{"formula": "ZnHg2CdS4", "sg": "No. 156", "xc": "DFT (PBEsol)", "remark": "doubtful: the gap is so narrow that the bands may be crossed or inverted", "calculated band-gap energy [eV]": 0.13}
{"formula": "BiAcK2Te4", "sg": "No. 10", "xc": "LAK", "remark": "doubtful", "hole eff. mass (directional harmonic avg.) [mₑ]": 0.636}
{"formula": "CoCsS2", "sg": "No. 160", "xc": "PBEsol+SOC", "remark": "doubtful", "average electron effective mass [mₑ]": 0.55}
{"formula": "SnTa2S4Se2", "sg": "No. 156", "case": "+1.2% biaxial strain parallel to (0001)", "xc": "rev-vdW-DF2", "calculated band-gap energy [eV]": 0.00}
{"formula": "Cd2STe", "sg": "No. 160", "case": "R3m ordered phase, 12% dissimilar pairs", "xc": "SevenNet-l3i5 (machine-learned potential)", "volume [Å3/atom]": 31.0}
{"formula": "Nb3Mo13", "sg": "Amm2", "xc": "hybrid DFT (HSE06)", "volume [Å3/atom]": 15.8}
{"formula": "Ta4Rh5P5", "sg": "I-4", "case": "at 4 GPa", "xc": "DFT (PBEsol)", "volume [Å3/atom]": 16.7}
{"formula": "Ba2SbTaO6", "sg": "No. 148", "case": "under an applied pressure of 6 GPa", "xc": "DFT (r2SCAN)", "calculated band-gap energy [eV]": 1.76}
{"formula": "Ti2Co3NiSiGe3", "sg": "P1", "case": "+2% uniaxial strain along [100], other dimensions held", "xc": "DFT-LDA", "calculated band-gap energy [eV]": 0.00}
{"formula": "Al4CO4", "sg": "Cmc21", "case": "-1% biaxial strain in the (001) plane", "xc": "DFT (PBEsol)", "remark": "doubtful", "hole eff. mass (directional harmonic avg.) [mₑ]": 5.062}
{"formula": "ZnNiPt3", "sg": "No. 63", "case": "in the ferromagnetic phase", "xc": "DFT (PBEsol)", "ΔH_f [eV atom⁻¹]": -0.27}
{"formula": "KMnF2Cl2", "sg": "P4/mmm", "xc": "MACE-MPA-0 (machine-learned potential)", "remark": "without LO-TO splitting", "ω_max(Γ) [1/cm]": 419}
{"formula": "TiS2Br2", "sg": "No. 12", "xc": "HSE06+D3", "volumetric mass density [g/cm3]": 3.671, "mean nearest-neighbor separation [Å]": 2.319, "cell parameter a [Å]": 6.560, "lattice parameter b [Å]": 11.45, "lattice parameter c [Å]": 7.056, "lattice parameter β (conventional cell) [°]": 111.9}
{"formula": "RuLaCa2O6", "sg": "No. 2", "xc": "MACE-MPA-0+D3(BJ) (machine-learned potential)", "remark": "doubtful", "polycrystalline shear modulus in the Voigt-Reuss-Hill approximation [GPa]": 38.49, "aggregate Young's modulus Y (VRH) [GPa]": 105.0, "Poisson's ratio ν_H in the Hill approximation": 0.364, "longitudinal sound velocity v_l (polycrystalline) [km/s]": 6.026, "transverse sound velocity v_t of the polycrystalline aggregate [km/s]": 2.783, "elastic Debye temperature θ_D [K]": 388.2}
{"formula": "Cu3Pt", "sg": "No. 25", "xc": "revTPSS", "reflectance at 589 nm [%]": 62.84, "refractive index at 589 nm": 2.468, "optical extinction coefficient at a wavelength of 589 nm": 3.813, "refractive index at 193 nm": 1.335, "optical extinction coefficient at a wavelength of 193 nm": 1.639}
{"formula": "Hf2Co3NiSi4", "sg": "P-4m2", "xc": "DFT (PBEsol)", "magnetic moment per atom [μB/atom]": 0.05}
{"formula": "CaC2", "sg": "No. 139", "case": "+4.5% biaxial strain parallel to (001)", "xc": "SevenNet-0+D3(BJ) (machine-learned potential)", "volume [Å3/atom]": 17.0, "experiment": "unstrained CaC2 (P-1): volume = 16.32 Å³/atom (diffraction)"}
{"formula": "hexagonal La2O3", "sg": "No. 164", "case": "+1% [11-20] uniaxial strain", "xc": "LAK", "average electron effective mass [mₑ]": 1.30}
{"formula": "Rb3TaSeTe3", "sg": "R3m", "xc": "DFT (PBEsol)", "volume [Å3/atom]": 40.1}
{"formula": "Sn6PdCa", "sg": "No. 123", "xc": "revTPSS", "density of states N(E) averaged over approximately E_F ± 0.2 eV [states/eV per atom]": 0.513}
{"formula": "GaCu4Mg3", "sg": "No. 139", "xc": "DFT (PBEsol)", "remark": "without LO-TO splitting", "ω_max(Γ) [1/cm]": 299}
{"formula": "MgCrSi4O10", "sg": "P4/ncc", "xc": "DFT (PBEsol)", "magnetic moment per atom [μB/atom]": 0.25}
{"formula": "PbPd2Sc2", "sg": "No. 127", "case": "ε_biax = +3% in the (110) plane, all other strains zero", "xc": "DFT (r2SCAN)", "calculated band-gap energy [eV]": 0.00}
{"formula": "GaMn4Ge3", "sg": "No. 146", "case": "ε_biax = +3.6% in the (10-10) plane, all other strains zero", "xc": "DFT (PBEsol)", "magnetic moment per atom [μB/atom]": 1.00}
{"formula": "MgSn2Pb2S5", "sg": "No. 160", "case": "under an applied pressure of 2 GPa", "xc": "DFT-LDA", "density of states N(E) averaged over approximately E_F ± 0.2 eV [states/eV per atom]": 0.024}
{"formula": "CrNb2Ta2N5", "sg": "No. 187", "xc": "PET-OMat-S (machine-learned potential)", "polycrystalline shear modulus in the Voigt-Reuss-Hill approximation [GPa]": 177.4, "aggregate Young's modulus Y (VRH) [GPa]": 444.2, "elastic stiffness constant C11 [GPa]": 552.6, "elastic stiffness constant C12 [GPa]": 169.5, "elastic stiffness constant C13 [GPa]": 129.5, "elastic stiffness constant C33 [GPa]": 733.0}
{"formula": "SnSiAs2", "sg": "No. 122", "xc": "AM05", "volume [Å3/atom]": 23.3}
{"formula": "Ti7Cu4Co", "sg": "No. 35", "xc": "EAM (force field)", "lowest zone-center optical phonon frequency (negative if imaginary) [1/cm]": -34.50}
{"formula": "MoWSSe3", "sg": "No. 6", "case": "-1.6% [010] uniaxial strain", "xc": "rev-vdW-DF2", "hole eff. mass (directional harmonic avg.) [mₑ]": 0.974, "energy difference ΔE with respect to the unstrained lattice [meV per atom]": 3.175, "applied uniaxial stress (σ > 0 for tension) [GPa]": -3.153}
{"formula": "BaSrAg2Te2F2", "sg": "P4mm", "xc": "DFT-LDA", "volume [Å3/atom]": 22.0}
{"formula": "YMn3Ga9", "sg": "C2/m", "case": "on the lattice of YMn3Al9", "xc": "DFT (PBEsol)", "mean nearest-neighbor separation [Å]": 2.548, "mean distance between the Ga site and its first-shell neighbors [Å]": 2.799}
{"formula": "C6H8Cl2N2Pt", "sg": "No. 13", "xc": "rMS-RPBEl", "remark": "doubtful", "hole eff. mass (directional harmonic avg.) [mₑ]": 0.630}